Computed values

Be₂SnGeP₄ (P222₁)
functional: an optimally tuned hybrid with spin-orbit coupling
calculated bandgap: 1.59 eV

Ti₁₁Si₅ (I422)
functional: r2SCAN
V/N: 15.6 Å3/atom

GaBF₄ (Pnma)
functional: r2SCAN
r2SCAN high-frequency relative permittivity: 2.40

TiRh₃Ga₂ (P4/nmm)
functional: r²SCAN-L
calculated bandgap: 0.00 eV

Te₃S₂O₁₅ (C2/c)
functional: HSE06
calculated bandgap: 2.08 eV

BeSiN2 (Pna21)
functional: r2SCAN
self-trapped hole (STH) binding energy: 0.57 eV
position of the hole polaron level relative to the valence band edge: 1.88 eV

MgMnGa₂ (P4/mmm)
functional: r2SCAN
calculated bandgap: 0.00 eV

Ta₄Zn (P2₁/m)
functional: r2SCAN
net magnetic moment μ: 0.00 μB per atom

Y₄HfN₅ (I4)
functional: r2SCAN
compression modulus: 181 GPa

Mg₄Fe₇V(SO₄)₈F₈ (P-1)
functional: r²SCAN+U
crystallographic density Dx: 3.33 g/cm3
energy above the lowest-energy combination of other phases: 58 meV atom⁻¹

Sb₃Te₂S₂ (C2/m), (20-1) surface plane
functional: r²SCAN+rVV10
remark: perhaps lowered by a distortion
surface energy: 0.19 J/m^2

A15 V₃Ni, (100) surface plane
functional: r2SCAN
E_vac − EF: 4.12 eV

BaZr₁₆C₁₂O₈ (R-3m)
functional: r2SCAN
net magnetic moment μ: 0.00 μB per atom

KCuZnTe2 (I-4m2), (105) surface
functional: r2SCAN
surface energy: 0.22 J/m^2

BeGeSi₂₉N₄₀ (Pm), (100) surface plane
functional: r2SCAN
surface energy: 2.58 J/m^2

W26C27 (P-6m2), (10-11) surface
functional: r2SCAN
surface energy: 3.73 J/m^2

NaRhSi₂O₆ (C2/c)
functional: r2SCAN
shear modulus μ: 71.6 GPa
tensile modulus: 183 GPa

B₂TeO₆ (R-3), V_O⁰
functional: r2SCAN
net moment change per monovacancy (ΔM_vac): 0.00 μB

ordered In₀.₂₅Al₀.₇₅N (Pmn2₁)
functional: HSE06
calculated bandgap: 3.98 eV

Ag3AlO4 (P-43n), (110) surface
functional: r2SCAN
surface energy: 0.80 J/m^2

HfTi₂TaVC₅ (Cm)
functional: r2SCAN
shear modulus μ: 205 GPa
tensile modulus: 490 GPa

Fe₂GaB₂ (Cmmm), compare: mixture
functional: RPBE against the same mixture relaxed again
ΔE_RPBE vs. competing-phase mixture: 72 meV atom⁻¹

ordered Sn₀.₅Ge₀.₅S₂ (Pban)
functional: r²SCAN+rVV10
V/N: 24.1 Å3/atom

inverse Heusler Fe₂NiSi
functional: r2SCAN
net magnetic moment μ: 1.36 μB per atom
expt.: saturation moment per atom = 1.025 μB (inverse Heusler, Hg2CuTi type, SQUID magnetometry)

VNiPt (Ama2), (100) surface plane
functional: r2SCAN
E_vac − EF: 4.98 eV

TlO(OH) (R3m), scheme: MBD-FI, parts: layers
functional: HSE06 without dispersion (on r²SCAN+rVV10's structures)
HSE06 exfoliation energy without dispersion correction: 42.3 meV/Å^2

Ni₂ZnSi (P4/mmm)
functional: r2SCAN
shear modulus μ: 70 GPa
tensile modulus: 185 GPa

Sr₄Pb₃Cu₂S₈ (C2/m)
functional: r2SCAN
net magnetic moment μ: 0.00 μB per atom

FrAl₂SbTe₂ (P-4m2)
functional: r²SCAN+D4
net magnetic moment μ: 0.00 μB per atom

Pt2Te3S (P63mc)
functional: r²SCAN+rVV10
crystallographic density Dx: 9.42 g/cm3
energy above the lowest-energy combination of other phases: 83 meV atom⁻¹
cohesive energy Ec: 4.15 eV/atom
DOS at EF: 0.40 per eV per atom

Ni₂CuGa (I4/mmm)
functional: PBEsol
shear modulus μ: 76 GPa
tensile modulus: 202 GPa

ordered In₀.₇₅Al₀.₂₅N (P3m1)
functional: r2SCAN
net magnetic moment μ: 0.00 μB per atom